DFT (PBE) gives Ni4Ga3Ge (R3) a volume of 12.8 Å3/atom.

r2SCAN meta-GGA gives B1 Mg1 Sc1 (No. 194) (no spin) a volume of 16.7 Å3/atom.

r²SCAN+D4 gives Cl2 N2 S3 (No. 4) a volume of 22.5 Å3/atom.

r2SCAN meta-GGA gives Mn1 Na4 Pt1 S4 (No. 72) a volume of 22.2 Å3/atom.

r2SCAN meta-GGA predicts that Ba1 Sn1 Tl1 (No. 194) has a volume of 35.7 Å3/atom.

r²SCAN+rVV10 predicts that Mn2Sb3O10 (C2/m) has a volume of 11.6 Å3/atom.

r²SCAN+rVV10 predicts that Ag4 Br1 I3 (No. 139) has a volume of 26.9 Å3/atom.

r2SCAN meta-GGA predicts that Au4 Bi1 Ca1 (No. 216) has a volume of 21.3 Å3/atom.

r²SCAN+rVV10 gives As3 F1 O4 (No. 1) a volume of 16.0 Å3/atom.

r2SCAN meta-GGA gives TaW2 (P-3m1) a volume of 16.5 Å3/atom.

r2SCAN meta-GGA predicts that Ag2 Ge1 Li2 S4 (No. 68) has a volume of 23.4 Å3/atom.

r²SCANh predicts that Ba2 O6 Ta1 Tl1 (No. 87) has a volume of 14.8 Å3/atom.

r2SCAN meta-GGA predicts that La2Pd2AgAl5 (Ibam) has a volume of 20.4 Å3/atom.

r²SCAN+rVV10 predicts that Se4 Tl2 Zn3 (No. 72) has a volume of 24.9 Å3/atom.

r2SCAN meta-GGA gives Be5 H11 Li1 (No. 14) a volume of 8.0 Å3/atom.

r2SCAN meta-GGA gives Cd1 O4 Rb2 Sn1 (No. 82) a volume of 19.4 Å3/atom.

r2SCAN meta-GGA gives Br5 Li3 Na1 Rb1 (No. 4) a volume of 30.5 Å3/atom.

r2SCAN meta-GGA predicts that Co1 F6 Mg1 Rb1 (No. 74) has a volume of 13.8 Å3/atom.

r²SCAN+U+rVV10 predicts that F5 Fr2 Mn1 (No. 5) has a volume of 19.4 Å3/atom.

r2SCAN meta-GGA gives Be1 F4 Mg1 (No. 180) a volume of 11.7 Å3/atom.

Experimentally, Ni2P2O7 (P21/c) has a volume of 10.68 Å³/atom (diffraction). r²SCAN+U gives β-Ni2P2O7 a volume of 10.5 Å3/atom.

r²SCAN+rVV10 predicts that Au1 Cl4 Cs1 (No. 15) has a volume of 30.1 Å3/atom.

r2SCAN meta-GGA gives H2 Ni3 O6 (No. 2) a volume of 8.8 Å3/atom.

r2SCAN meta-GGA gives Cr2 Ga1 O8 Tl1 (No. 12) a volume of 15.2 Å3/atom.